First-principles data

With SevenNet-0 (machine-learned potential), we obtain for Mg3CdZn4O8 (Pm) an arithmetic mean of the Voigt and Reuss shear moduli of 39.07 GPa, a Hill Young's modulus E_H of 105.7 GPa, a Poisson's ratio ν_H in the Hill approximation of 0.353, a longitudinal wave speed c_L in a polycrystal of 6.087 km/s, a polycrystalline transverse sound velocity of 2.902 km/s and a θ_D from the mean sound velocity of 414.8 K.
With GGA-PBEsol, we obtain for Al2O3 (R3m) a volume per atom of 9 Å3/atom. Experiment gives Al2O3 (R-3c) a volume of 8.50 Å³/atom (diffraction).
Calculations on Ba2HgCdO4 (P4/mmm) with PET-OMat-S (machine-learned potential) yield a volume per atom of 22 Å3/atom.
With PET-OMat-S (machine-learned potential), we obtain for HgTe (F-43m) (at 1 GPa) a volume per atom of 36 Å3/atom. Experimentally, HgTe (F-43m) at ambient pressure has a volume of 33.70 Å³/atom (diffraction).
Calculations on antifluorite K2O (Fm-3m) with PET-OMAD-S (machine-learned potential) yield an arithmetic mean of the Voigt and Reuss shear moduli of 12.57 GPa, a Hill Young's modulus E_H of 33.16 GPa, an elastic stiffness c11 of 63.12 GPa, an elastic stiffness c12 of 14.27 GPa, an elastic stiffness c44 of 7.78 GPa and a Poisson's ratio ν_H in the Hill approximation of 0.319.
Calculations on AlCu (P-6m2) (ε_[1-100] = +1%, uniaxial) with GGA-PBEsol yield a volume per atom of 13 Å3/atom. In the lab, unstrained AlCu (C2/m) shows a volume of 14.03 Å³/atom (diffraction).
Calculations on cubic WO3 (biaxially strained by +1% in the (001) plane) with AM05 yield a strain energy E_s of 5.390 meV atom⁻¹ and a mean in-plane stress σ_∥ (positive = tensile) of 6.526 GPa.
Calculations on a sheet of In5GaSe6 (-0.75% biaxial strain in its plane) with SevenNet-0 (machine-learned potential) yield a strain energy E_s of 0.804 meV atom⁻¹ and an average in-plane stress (tensile positive) of -0.494 N/m.
Calculations on w-BAs with WC yield a computed E_g of 1.0 eV. Experimentally, BAs (cubic, F-43m) has a band gap of 1.81 eV.
Calculations on delafossite CuInO2 with WC yield a volume per atom of 14 Å3/atom. As measured, CuInO2 (R-3m) has a volume of 13.60 Å³/atom (diffraction).
With GGA-PBEsol, we obtain for Mg2TlAlI8 (Cmmm) an effective mass of electrons of 0.45 m₀.
Calculations on Y5N3P2 (R-3m) with PET-OMat-S (machine-learned potential) yield a ΔE_f of -1.6 eV atom⁻¹.
Calculations on In2NAs (R3m) with GGA-PBE yield a DOS within ~0.2 eV of E_F of 0.195 states/eV per atom.
With rigid-ion Morse (force field), we obtain for CaBaZr2O6 (P4mm) (remark: doubtful) a volume per atom of 14 Å3/atom.
Calculations on AgGaS2 (P3m1) with r²SCAN+D3(BJ) yield a ΔE_f of -0.2 eV atom⁻¹. Measurements on AgGaS2 (I-42d) find a formation enthalpy of -302.8 kJ/mol (298 K, EMF).
With GGA-PBE, we obtain for Cs2CuAsCl6 (Fm-3m) (using the Cs2CuAsBr6 cell parameters) a mean nearest-neighbour distance of 2.877 angstrom and a mean bond length between the Cl site and its 2 nearest neighbours of 2.706 angstrom.
Calculations on TiIn (P4/mmm) (ε_[100] = +0.75%, uniaxial) with GGA-PBE yield a volume per atom of 19 Å3/atom.
With GGA-PBE, we obtain for MnGeS2 (C2/m) (biaxially strained by -1% in the (001) plane) a volume per atom of 18 Å3/atom.
With GGA-PBEsol, we obtain for beta-Si3N4 (at 10 gigapascals) a hole effective mass m_h* harmonically averaged over directions of 0.983 m₀.
With GGA-PBEsol, we obtain for ordered Ta0.5Nb0.5O2 (Cmmm) a DOS within ~0.2 eV of E_F of 0.503 states/eV per atom.
Calculations on VMn (Pm-3m) with LDA (remark: doubtful) yield a DOS within ~0.2 eV of E_F of 0.355 states/eV per atom.
Calculations on MgF2 (R-3m) with HSE06@PBE yield a computed smallest direct gap of 8.936 eV. Experiment gives MgF2 (P42/mnm) an optical gap of 11.8 eV (single crystal).
With SCAN, we obtain for HfZrW2P4 (Pmm2) (-2.25% (010) biaxial strain, out-of-plane dimension fixed) (remark: doubtful) a DOS within ~0.2 eV of E_F of 0.111 states/eV per atom.
With GGA-PBEsol, we obtain for CrMoCN (P3m1) (biaxially strained by -2% in the (0001) plane) a magnetic moment per atom of 0.2 μB per atom.